Computed values

* Sc8MgSiS10 (C2/m): DFT (r2SCAN) mean atomic volume 19.8 A^3/atom
* ilmenite cadmium titanate: DFT (PBEsol) mean atomic volume 11.7 A^3/atom; vs experiment: volume 11.85 Å³/atom (diffraction)
* Hf3AgB4Bi2 (P-6m2): DFT (PBEsol) mean atomic volume 15.8 A^3/atom
* TiMg22Li3Ge13 (R3): DFT (r2SCAN) mean atomic volume 21.1 A^3/atom
* NiCo14 (P42/mnm): DFT (r2SCAN) mean atomic volume 10.9 A^3/atom
* LiAu3Hf2O6 (C2/m): DFT (r2SCAN) mean atomic volume 13.9 A^3/atom
* Ni3CdF8 (R-3): r2SCAN+U mean atomic volume 11.0 A^3/atom
* Sn5Pt3Mg (Imm2): DFT (r2SCAN) mean atomic volume 21.9 A^3/atom
* sodium stannate (C2/c): DFT (r2SCAN) mean atomic volume 12.0 A^3/atom
* PbInTi2 (P4/mmm): DFT (r2SCAN) mean atomic volume 20.2 A^3/atom
* SrBa2Ge2Si2Se (Ima2): r2SCAN+rVV10 mean atomic volume 29.2 A^3/atom
* LiLu15Ti7WO40 (P1): r2SCANh mean atomic volume 13.9 A^3/atom
* Ti3SnNb2O13 (P2/m): r2SCAN+U mean atomic volume 13.1 A^3/atom
* MgCa2 (Fddd): DFT (r2SCAN) mean atomic volume 36.6 A^3/atom
* CdHg4Se5 (I-4m2): r2SCAN+rVV10 mean atomic volume 28.9 A^3/atom
* SnIn2LaBa4O10 (P4/mmm): DFT (r2SCAN) mean atomic volume 16.8 A^3/atom
* SnPd2Ba4O8 (Immm): hybrid DFT (HSE06) mean atomic volume 16.0 A^3/atom
* NaPbLaIr6B7N7Te12 (P3): r2SCAN+rVV10 mean atomic volume 20.3 A^3/atom
* Sc2AlC (P63/mmc): DFT (PBEsol) mean atomic volume 17.2 A^3/atom
* Heusler InTiCu2 (Fm-3m): hybrid DFT (HSE06) mean atomic volume 15.1 A^3/atom; vs experiment: volume 15.05 Å³/atom (diffraction)
* Lu7AgGe4O20 (P1): DFT (r2SCAN) mean atomic volume 13.3 A^3/atom
* TaK3O4 (Pnma): r2SCAN+rVV10 mean atomic volume 17.5 A^3/atom
* CdGa35Al3N39 (R3): DFT (r2SCAN) mean atomic volume 11.4 A^3/atom
* TcCaSiO5 (C2/c): DFT (r2SCAN) mean atomic volume 11.9 A^3/atom
* TiFe2La2Ca2KSbO12 (P21): DFT (r2SCAN) mean atomic volume 12.9 A^3/atom
* CoAl2 (Fm-3m): DFT (r2SCAN) mean atomic volume 14.7 A^3/atom
* SnYTe3 (R3m): DFT (r2SCAN) mean atomic volume 34.3 A^3/atom
* B7AsO12 (P31): DFT (r2SCAN) mean atomic volume 10.1 A^3/atom
* Al2MgGeP4 (I-4): DFT (r2SCAN) mean atomic volume 21.2 A^3/atom
* Ba24Co7O40C (P-4m2): r2SCAN+U mean atomic volume 17.0 A^3/atom
* Ru2Sr4O9 (P321): DFT (r2SCAN) mean atomic volume 14.5 A^3/atom
* YAsS (Pnma): DFT (r2SCAN) mean atomic volume 20.8 A^3/atom